crystal & space group & case & observed & method & cell volume per atom [Å3/atom] \\
\hline
NiPd$_{7}$ & Fm$\bar{3}$m & - & - & r2SCAN & 14.5 \\
NiAu$_{2}$Ba & R$\bar{3}$m & - & - & r²SCAN+rVV10+SOC & 23.5 \\
GaCuPdIr & F$\bar{4}$3m & +1% biaxial strain in the (001) plane & - & PET-MAD-S 1.6 (machine-learned potential) & 13.4 \\
Ru$_{2}$Ge$_{3}$ & P$\bar{4}$c2 & +3% biaxial strain in the (001) plane & unstrained Ru2Ge3 (P-4c2): volume 14.76 Å³/atom (diffraction) & PET-OMat-S (machine-learned potential) & 16.2 \\
AgIn$_{3}$La$_{2}$S$_{8}$ & Imm2 & - & - & r2SCAN & 25.9 \\
Al$_{3}$CuPt$_{2}$ & P4/mmm & - & - & HISS & 13.9 \\
wurtzite magnesium telluride & P6$_{3}$mc & -0.75% biaxial strain in the (0001) plane & unstrained MgTe (P63mc): volume 32.42 Å³/atom (diffraction) & HSE12s & 33.2 \\
PtK$_{2}$S$_{2}$ & Cmc2$_{1}$ & at 2 GPa & PtK2S2 (Immm) at ambient pressure: volume 23.82 Å³/atom (diffraction) & vdW-DF3-opt1 & 22.9 \\
ZnCdSr & P4/nmm & - & - & PBEsol & 26.3 \\
LiNi$_{5}$ & P4/mmm & - & - & HSEsol & 10.7 \\
ordered BeSe$_{0.4}$Te$_{0.6}$ & I$\bar{4}$m2 & at 3 GPa & - & GFN1-xTB (tight binding) & 19.1 \\
Sn$_{2}$Pd$_{3}$Ag$_{2}$ & R3m & - & - & PET-OMAD-S (machine-learned potential) & 17.9 \\
ordered CsSbS$_{0.5}$Te$_{1.5}$ & P1 & - & - & MACE-MPA-0 (machine-learned potential) & 46.6 \\
SnLu$_{3}$C & Pm$\bar{3}$m & - & - & optB88-vdW & 21.3 \\
EuZnSi & P63/mmc & - & volume 23.02 Å³/atom (diffraction) & HISS & 23.2 \\
Rb$_{2}$CAs$_{2}$ & C2/m & - & - & PET-OMat-S (machine-learned potential) & 37.2 \\